crystal & space group & case & method & calculated minimum direct band gap [eV] & measured \\
\hline
trigonal ordered MoS$_{1.5}$Se$_{0.5}$ & P-3m1, #164 & - & HSE06@PBE & 2.204 & - \\
trigonal ordered CdS$_{0.25}$Se$_{0.5}$Te$_{0.25}$ & P3m1, #156 & (0001)-plane biaxial strain: -0.75% & r²SCAN & 0.432 & - \\
B1 NaI & - & - & GW (G0W0 from PBE) & 5.792 & optical gap 5.6 eV (lowest absorption peak) \\
rhombohedral ordered Cd$_{0.5}$Zn$_{0.5}$SnO$_3$ & R3, #146 & (10-10)-plane biaxial strain: -1.5% & PBE & 1.336 & - \\
CaCdZnO3 & P3m1 & -4.5% biaxial strain in the (0001) plane, other dimensions held & RPBE & 0.735 & - \\
cubic ZnLiP & F-43m, #216 & under uniaxial strain of +2.25% in the [110] direction, other dimensions fixed & PBE & 1.329 & - \\
hexagonal ordered W$_{0.5}$Mo$_{0.5}$S$_2$ & P-6m2, #187 & (0001)-plane biaxial strain: +1.5% & LDA & 1.438 & unstrained W0.5Mo0.5S2 (alloy, P63/mmc): smallest direct gap 1.92 eV (80 K, reflectance) \\
GaBP2 & R3m & - & PBE & 1.157 & - \\
orthorhombic ordered SnS$_{1.5}$Se$_{0.5}$ & Imm2, #44 & [100] axis strained uniaxially by +2.4% & GLLB-SC & 1.828 & - \\
orthorhombic ordered Ba$_{0.5}$Ca$_{0.5}$ZrO$_3$ & Amm2, #38 & - & LDA & 3.612 & - \\
orthorhombic ordered Sc$_{0.5}$In$_{0.25}$Al$_{0.25}$N & Pmmm, #47 & - & GW (G0W0 from PBE) & 1.879 & - \\
SnHfS4 & - & sheet & HSE06@PBE & 1.951 & - \\
quartz-type GeO$_2$ & - & - & PBE0@PBE & 6.128 & band gap 6.6 eV (hexagonal, quartz type) \\
tetragonal H$_2$S & P4$_2$nm, #102 & - & PBEsol+D3(BJ) & 4.158 & - \\
tetragonal VHf$_2$AlO$_8$ & I-4, #82 & - & r²SCAN & 2.046 & - \\
BiSbSe2Te & - & sheet & PBEsol & 1.143 & - \\